La2PdZn (P2_1/m, #11), neutral V(Zn) center, 32-atom simulation cell by HISS -> N(E) within ~0.4 eV of EF 0.750 states/eV per atom
Cs5HF4 (I4/m, #87) by HSE06 hybrid DFT -> average volume per atom 29 A^3/atom
Mo2WPt6Cu2Ni (Amm2, #38) by r2SCAN meta-GGA -> calculated band gap Eg 0.0 eV
Ta3W2Mo (P4/mmm, #123) by MACE-MPA-0 (machine-learned potential) -> bulk elastic modulus 288 GPa
Ca4SeTe3 (Cmmm) by DFT (PBEsol) -> calculated largest spacing between adjacent energy levels near the Fermi level 1.346 eV, calculated energy separation between the highest filled and lowest empty states 1.346 eV
HfTi2In (P4/mmm, #123) by r2SCAN meta-GGA -> a-axis lattice constant 4.265 Å, lattice parameter c 4.209 Å, D_calc 8.440 g/cc, nearest-neighbor distance averaged over all atoms 2.996 Å, mean separation ⟨d⟩ between titanium and its 12 closest neighbors 3.002 Å
Pt5S5Se3Te2 (P3m1, #156) by r²SCAN+D3(BJ)-ATM -> N(E) within ~0.4 eV of EF 0.240 states/eV per atom
Li2HgHF6 (C2/m) by HSE06 hybrid DFT -> N(E) within ~0.4 eV of EF 0.208 states/eV per atom
MgHfSn2 (R-3m, #166), (10-10) face, 3.8 Å thick by DFT (PBEsol) (remark: doubtful) -> N(E) within ~0.2 eV of EF 0.746 states/eV per atom
CoAuAgSn2 (P3m1), (11-20) surface, 4.3 Å film by HSE03 -> magnetic moment per atom 0.4 μB/atom
L10 MnAl by r2SCAN meta-GGA -> average volume per atom 13 A^3/atom
TiTaCu (P4/nmm, #129), (100) face, 8.0 Å thick by HSEsol -> calculated band gap Eg 0.0 eV
Y3TiGa12 (P4/mmm) by MS0 -> N(E) within ~0.4 eV of EF 0.401 states/eV per atom
Zr3CN2 (P-6m2), neutral Zr vacancy (site 3 of 4), 36-atom cell, from the pure elements by r2SCAN meta-GGA -> energy of formation 7.9 eV
tetragonal MoGe2, Zn(Ge) center, 1 out of 18 by r2SCAN meta-GGA -> energy of substitution 0.4 eV
ZrVGe (I4/mmm) by PET-MAD-S 1.6 (machine-learned potential) -> average volume per atom 17 A^3/atom
GeBi4Te7 (P-3m1, #164), Si(Te) center (site 2 of 4), 1 out of 21 by rMS-RPBEl -> calculated largest spacing between adjacent energy levels near the Fermi level 0.322 eV, calculated energy separation between the highest filled and lowest empty states 0.000 eV [measured: undoped GeBi4Te7 (P-3m1): band gap 0.21 eV (powder, temperature dependence of resistivity in the intrinsic region)]
AlB2N3 (P63/mcm), sheet, 1 layer by N12 -> valence band maximum below the vacuum level 5.2 eV
Ba2ZnO3 (C2/c), Si substituting for O (site 1 of 4), 1 in 12 by GAM (remark: doubtful: it includes the strain energy of another functional's geometry) -> energy of substitution 5.4 eV
IrAl3 (P6_3/mmc, #194) by rMS-RPBEl -> N(E) within ~0.4 eV of EF 0.226 states/eV per atom
InSb3SeSTe4 (Pm, #6) by PET-OMAD-S+D3(BJ) (machine-learned potential) -> E_f -0.2 eV/atom
Fe14CoPt (Pm-3m), neutral Fe vacancy (site 2 of 3), 32-atom cell by DFT (PBEsol) -> N(E) within ~0.4 eV of EF 0.935 states/eV per atom, spin polarisation in the vicinity of the Fermi level 4.30 %, total spin magnetic moment of the cell 69.87 Bohr magnetons, largest atomic spin magnetic moment 2.588 Bohr magnetons
AgIn2SbSe2 (I-4m2, #119) by HSE12s -> calculated band gap Eg 0.3 eV
LaAl3O6 (C2/c, #15) by HISS -> calculated band gap Eg 6.7 eV